Calculated properties

β-Ga2O3 (space group C2/m) was studied in DFT (r2SCAN), where its computed smallest direct gap equals 3.05 eV. Measurements on it find a smallest direct gap of 4.9 eV (β, ARPES).

Within hybrid DFT (HSE06), AgZnInTe3 (space group C2221) is found to have a computed smallest direct gap of 1.21 eV.

CdAlCl4 (space group No. 2) was studied in hybrid DFT (HSE06), where its computed smallest direct gap equals 4.14 eV.

sodium indate (NaInO2) (space group No. 166) was studied in hybrid DFT (HSE06), where its computed smallest direct gap equals 3.74 eV and its computed Eg (with SOC) equals 3.65 eV. When it is measured, the band gap is 3.9 eV (powder).

Within hybrid DFT (HSE06), RbC4N5 (space group No. 14) is found to have a computed smallest direct gap of 4.99 eV and a computed Eg (with SOC) of 4.99 eV.

chalcopyrite-type silver iron disulfide was studied in hybrid DFT (HSE06), where its computed smallest direct gap equals 2.12 eV and its computed Eg (with SOC) equals 1.87 eV. In the lab, AgFeS2 (I-42d) shows a band gap of 0.88 eV (nanostructure, optical measurements on nanowire ensembles).

Rb2HgSnTe4 (space group No. 121) was studied in hybrid DFT (HSE06), where its computed smallest direct gap equals 1.78 eV, its computed Eg (with SOC) equals 1.15 eV, its calculated density equals 5.49 g/cm^3 and its energy relative to competing phases equals -6 meV atom⁻¹.

Within hybrid DFT (HSE06), Na2UTiO6 (space group No. 14) is found to have a computed smallest direct gap of 3.85 eV.